Calculated properties

LuCuCdAs$_2$ (No. 156)
functional: r2SCAN+D3(BJ)
calculated lowest direct bandgap: 0.784 eV

MoAgCl$_6$ (No. 148), under uniaxial strain of +2% in the [1-100] direction, other dimensions fixed
functional: r2SCAN
magnetic moment per atom: 0.12 μB/atom

Ruddlesden–Popper K$_3$Cd$_2$F$_7$
functional: LDA
enthalpy of formation: -2.75 eV/atom

Mo4ReS9Te (Cm), -2.4% biaxial strain in the (001) plane
functional: HSE03
maximum local spin moment: 0.531 μB

RbKSrCr$_2$O$_8$ (No. 160), (0001)-plane biaxial strain: +4.5%
functional: SevenNet-0 (machine-learned potential)
strain energy per atom: 11.47 meV atom⁻¹
mean in-plane stress σ$_∥$ (positive = tensile): 2.350 GPa

Ba$_2$GaNbO$_6$ (No. 123), uniaxially strained by -0.8% along [100]
functional: HSE06
lowest optical phonon frequency at Γ (imaginary shown as negative): -127.2 1/cm

Co$_2$WSi$_2$ (No. 139)
functional: LDA
density of states N(E) averaged over approximately E$_F$ ± 0.2 eV: 0.740 states/eV per atom

Nb$_3$Co$_8$Ag (No. 156), at a pressure of 12 GPa
functional: PET-OMat-S (machine-learned potential)
cell volume per atom: 12.0 Å3/atom

Ca$_2$Al$_2$Te$_5$ (No. 164)
functional: optB88-vdW
orientationally averaged effective hole mass (harmonic average): 0.456 m₀

MgNi$_2$Ga (No. 221)
functional: r2SCAN
remark: doubtful
E − E(Fm-3m ordering): 8.743 meV atom⁻¹

AgRu$_2$Al$_3$In (No. 38), +3.6% (001) biaxial strain, out-of-plane dimension fixed
functional: r2SCAN
density of states N(E) averaged over approximately E$_F$ ± 0.4 eV: 0.403 states/eV per atom
strain energy per atom: 35.74 meV atom⁻¹
mean in-plane stress σ$_∥$ (positive = tensile): 9.454 GPa

Cd$_3$Mg$_3$S$_2$Te$_4$ (No. 156)
functional: r2SCAN
remark: without LO-TO splitting
maximum zone-center phonon frequency (no LO-TO splitting): 374 1/cm

C2H2N6O4 (P21/c), at 4.5 GPa
functional: r2SCAN+D3(BJ)
cell volume per atom: 9.2 Å3/atom
experiment: C2H2N6O4 (P21/c) at ambient pressure: volume = 11.47 Å³/atom (293 K, diffraction)

U$_4$ReOsAl$_6$ (No. 164)
functional: r2SCAN
remark: doubtful
cell volume per atom: 18.8 Å3/atom

ScMn2Zn4 (I4/mmm)
functional: r2SCAN
remark: not the ground state
isotropic aggregate V$_S$: 2.833 km/s
Debye temperature from elastic constants: 375.7 K

Al5P2As2Sb (C2)
functional: r2SCAN+D3(BJ)
remark: doubtful: it includes the strain energy of another functional's geometry
enthalpy of formation: -0.56 eV/atom